Computed values

Ti2PSe2 in C2/m | HSE06+D3(BJ) | computed band gap: 0.0 eV
rhombohedral GeSe in R3m | DFT-PBEsol | shear modulus (Hill average): 34.67 GPa | Young's modulus (Hill average): 83.86 GPa | elastic constant C11: 117.5 GPa | elastic constant C12: 24.43 GPa | elastic constant C13: 29.25 GPa | elastic constant C33: 55.62 GPa
Zr4In2BO in P-3m1 | MACE-MPA-0 (machine-learned potential) | lowest optical phonon at the zone centre (negative if imaginary): 52.99 cm⁻¹
CaPtSe6 in P-1, on the lattice of BaPtSe6 | HSEsol | computed band gap: 1.1 eV
CaPdF6 in Fm-3m | DFT-HSE06 | formation energy: -2.4 eV per atom
CdMnP in P4/nmm | DFT-PBEsol | formation energy: -0.2 eV per atom
Pt2SSe3 in Cm, at 2 GPa | r2SCAN+D3(BJ) | lattice constant a: 11.73 Å | lattice constant b: 3.685 Å | lattice constant c: 6.378 Å | density: 9.457 g/cm³ | mean distance to the nearest neighbour: 2.451 Å | shortest distance from Pt to its first shell of neighbours: 2.401 Å
Rb2AcYTe4 in P2/m | TPSSh | computed band gap: 2.2 eV
SrCaO2 in P4/mmm | DFT-PBEsol | volume: 15 Å³ per atom
Hf2Nb2CN3 in P4/mmm | DFT-PBEsol | lowest optical phonon at the zone centre (negative if imaginary): 123.9 cm⁻¹ | resistivity from phonons at 300 K (in the basal plane): 29.17 μΩ cm | resistivity from phonons at 300 K (along c): 24.74 μΩ cm | electron-phonon coupling constant λ: 1.381 | electrons' mean free path at 300 K: 2.755 nm
Cu3Sc3SeS5 in P31m | PET-OMat-S (machine-learned potential) | volume: 22 Å³ per atom
PbCd4SeTe4 in R3m | vdW-DF3-opt1 (remark: doubtful: it includes the strain energy of another functional's geometry) | formation energy: -0.3 eV per atom
WRh2Al in P4/mmm | r2SCAN+rVV10 | Drude plasma energy (mean over directions): 5.398 eV | Drude plasma energy (in the basal plane): 5.434 eV | Drude plasma energy (along c): 5.326 eV | resistivity times mean free path, ρλ (mean over directions): 13.86 10⁻¹⁶ Ω m² | resistivity times mean free path, ρλ (in the basal plane): 13.39 10⁻¹⁶ Ω m² | resistivity times mean free path, ρλ (along c): 14.89 10⁻¹⁶ Ω m²
Y2C electride in R-3m, +1.6% biaxial strain in the (0001) plane | PET-OMAD-S (machine-learned potential) | volume: 23 Å³ per atom [observed: unstrained Y2C (R-3m): volume 22.71 Å³/atom (diffraction)]
CsAlSe3 in Cc, -0.8% biaxial strain in the (001) plane | DFT-PBEsol (remark: doubtful: two programs disagree under PBEsol) | volume: 32 Å³ per atom
Rb3KI4 in Cmmm, -3% biaxial strain in the (001) plane | DFT-HSE06 | computed smallest direct gap: 4.861 eV
Li2ZrI6 in R-3 | PET-OMAD-S+D3(BJ) (machine-learned potential) | elastic constant C44: 11.28 GPa | Poisson's ratio (Hill average): 0.228
Na2Pb2S3 in C2/m, +1.5% uniaxial strain along [001], other dimensions held | DFT-r2SCAN | lowest optical phonon at the zone centre (negative if imaginary): 30.50 cm⁻¹ | mean electronic relative permittivity: 5.819 | long-wavelength refractive index (mean over directions): 2.412
CO2 in P4_2/mnm, at 2 GPa | PBEsol+D3(BJ) | lowest optical phonon at the zone centre (negative if imaginary): 136.9 cm⁻¹
Rb2PdO2 in Cmc2_1, on the lattice of K2PdO2 | HLE17 | computed band gap: 1.7 eV
TiO2-B | AM05 | computed smallest direct gap: 2.920 eV [observed: TiO2 (anatase, I41/amd): smallest direct gap 3.98 eV (experiment quoted from earlier work)]
TaPt6Al in P4/mmm | r2SCAN+D3(BJ) | volume: 15 Å³ per atom
Hf2ZrTi3N6 in C2/m, +0.8% uniaxial strain along [100] | DFT-r2SCAN | volume: 11 Å³ per atom
BaSrPCl in R3m | DFT-r2SCAN | volume: 33 Å³ per atom